1. ordered Sc0.5Al0.5N (space group R-3m, No. 166), +1% (0001) biaxial strain: r2SCAN lattice parameter a 3.063 Å, cell parameter along the c axis 29.60 Å, volumetric mass density 4.143 g/cm³, avg. NN distance rNN 2.140 Å, min. Al–1NN distance 2.093 Å, maximum distance from Al to its first-shell neighbors 2.113 Å
2. HfSe (space group P63/mmc): r2SCAN lattice parameter a 3.450 Å, cell parameter along the c axis 7.452 Å, volumetric mass density 11.13 g/cm³, avg. NN distance rNN 2.727 Å, mean bond length at the Se site for 6-fold coordination 2.727 Å
3. CsNdS2 (space group P6_3/mmc, No. 194): PBEsol lattice parameter a 4.160 Å, cell parameter along the c axis 15.79 Å, volumetric mass density 4.789 g/cm³, avg. NN distance rNN 2.972 Å, min. S–1NN distance 2.810 Å, maximum distance from S to its first-shell neighbors 2.810 Å [observed: a = 4.205 Å]
4. Ga3AlN2As2 (space group Cm, No. 8): r2SCAN lattice parameter a 13.47 Å, unit cell dimension b 3.543 Å, cell parameter along the c axis 6.195 Å, volumetric mass density 5.236 g/cm³, avg. NN distance rNN 2.082 Å, β (conventional cell) 117.4 deg
5. Hf2SnSe6 (space group P-3m1, No. 164): r²SCAN+D3(BJ) lattice parameter a 3.774 Å, cell parameter along the c axis 18.68 Å, volumetric mass density 6.840 g/cm³, avg. NN distance rNN 2.681 Å
6. RuPt2 (space group I4/mmm): r2SCAN lattice parameter a 2.730 Å, cell parameter along the c axis 11.82 Å, volumetric mass density 18.52 g/cm³, avg. NN distance rNN 2.703 Å
7. MgCdZn2O4 (space group R3m): r2SCAN lattice parameter a 3.287 Å, cell parameter along the c axis 32.88 Å, volumetric mass density 5.368 g/cm³, avg. NN distance rNN 1.985 Å
8. CaRu2P2 (space group Fmmm): r2SCAN lattice parameter a 5.720 Å, unit cell dimension b 5.721 Å, cell parameter along the c axis 9.867 Å, volumetric mass density 6.256 g/cm³, avg. NN distance rNN 2.487 Å, mean bond length at the Ca site for 16-fold coordination 3.172 Å
9. GeTe2 (space group Fdd2, No. 43), -3% (001) biaxial strain: r2SCAN lattice parameter a 13.17 Å, unit cell dimension b 25.17 Å, cell parameter along the c axis 8.111 Å, volumetric mass density 4.859 g/cm³, avg. NN distance rNN 2.582 Å, min. Ge–1NN distance 2.577 Å
10. VIr2Zn (space group P4/mmm), at 4 GPa: r2SCAN lattice parameter a 2.814 Å, cell parameter along the c axis 6.801 Å, volumetric mass density 15.44 g/cm³, avg. NN distance rNN 2.601 Å, min. Zn–1NN distance 2.650 Å, maximum distance from Zn to its first-shell neighbors 2.814 Å
11. MgIn8 (space group I4/mmm): PBEsol lattice parameter a 9.492 Å, cell parameter along the c axis 4.983 Å, volumetric mass density 6.974 g/cm³, avg. NN distance rNN 3.154 Å
12. CaPbCdO2ICl (space group Cm, No. 8): r2SCAN lattice parameter a 12.61 Å, unit cell dimension b 3.981 Å, cell parameter along the c axis 7.639 Å, volumetric mass density 5.633 g/cm³, avg. NN distance rNN 2.415 Å, β (conventional cell) 121.6 deg
13. WReS3Se (space group P3m1, No. 156): r²SCAN+D3(BJ) lattice parameter a 3.167 Å, cell parameter along the c axis 12.62 Å, volumetric mass density 8.255 g/cm³, avg. NN distance rNN 2.415 Å
14. α-quartz GeO2 (space group P3_121, No. 152), +1.6% uniaxial strain parallel to [1-100]: r2SCAN lattice parameter a 5.042 Å, cell parameter along the c axis 5.660 Å, volumetric mass density 4.228 g/cm³, avg. NN distance rNN 1.743 Å, min. O–1NN distance 1.742 Å, maximum distance from O to its first-shell neighbors 1.749 Å [observed: unstrained GeO2 (quartz type, P3121): a = 4.972, c = 5.648 Å; unstrained GeO2 (α-quartz type, P3121): density = 4.228 g/cm³ (298 K)]
15. B4P2AsSb (space group Pmm2, No. 25), at 5 GPa: r2SCAN lattice parameter a 3.331 Å, unit cell dimension b 6.672 Å, cell parameter along the c axis 4.742 Å, volumetric mass density 4.757 g/cm³, avg. NN distance rNN 2.008 Å, min. P–1NN distance 1.969 Å
16. Ni5SiAs (space group P4/mmm): PBEsol lattice parameter a 3.566 Å, cell parameter along the c axis 6.317 Å, volumetric mass density 8.194 g/cm³, avg. NN distance rNN 2.361 Å
17. ScHf4Ti (space group Amm2, No. 38), -1.2% (100) biaxial strain: r2SCAN lattice parameter a 5.010 Å, unit cell dimension b 9.410 Å, cell parameter along the c axis 5.435 Å, volumetric mass density 10.46 g/cm³, avg. NN distance rNN 3.069 Å, min. Hf–1NN distance 3.054 Å
18. Ba2Sr2P2O (space group I4/mmm), +1% biaxial strain in the (001) plane: HSE06 lattice parameter a 4.912 Å, cell parameter along the c axis 16.69 Å, volumetric mass density 4.354 g/cm³, avg. NN distance rNN 2.815 Å, min. Sr–1NN distance 2.456 Å, maximum distance from Sr to its first-shell neighbors 2.456 Å
19. CdSn3O4 (space group Amm2, No. 38), +1% (001) biaxial strain: r²SCAN+D3(BJ) lattice parameter a 3.907 Å, unit cell dimension b 7.545 Å, cell parameter along the c axis 9.271 Å, volumetric mass density 6.473 g/cm³, avg. NN distance rNN 2.173 Å, min. Cd–1NN distance 2.240 Å
20. Li5PS (space group P4/mmm), +1.6% uniaxial strain along [001]: r2SCAN lattice parameter a 4.050 Å, cell parameter along the c axis 6.083 Å, volumetric mass density 1.627 g/cm³, avg. NN distance rNN 2.503 Å, min. P–1NN distance 2.608 Å, maximum distance from P to its first-shell neighbors 2.864 Å
21. ErPdSb (space group F-43m): PBEsol lattice parameter a 6.512 Å, volumetric mass density 9.512 g/cm³, avg. NN distance rNN 2.820 Å [observed: a = 6.472 Å (single crystal, single-crystal X-ray diffraction)]
22. ZrTi2W (space group P4/mmm, No. 123): PBEsol lattice parameter a 3.204 Å, cell parameter along the c axis 6.808 Å, volumetric mass density 8.807 g/cm³, avg. NN distance rNN 2.767 Å
23. anatase HfO2 (space group I41/amd), at 6 GPa: r2SCAN lattice parameter a 3.953 Å, cell parameter along the c axis 10.31 Å, volumetric mass density 8.677 g/cm³, avg. NN distance rNN 2.033 Å, min. Hf–1NN distance 2.033 Å, maximum distance from Hf to its first-shell neighbors 2.103 Å [observed: HfO2 (phase not stated) at ambient pressure: density = 10.1 g/cm³]
24. Ba2AlTaO6 (space group Fm-3m, No. 225), at 10 GPa: r2SCAN lattice parameter a 7.843 Å, volumetric mass density 7.964 g/cm³, avg. NN distance rNN 2.105 Å, min. Al–1NN distance 1.931 Å, maximum distance from Al to its first-shell neighbors 1.931 Å, (V − V0)/V0 -4.868 %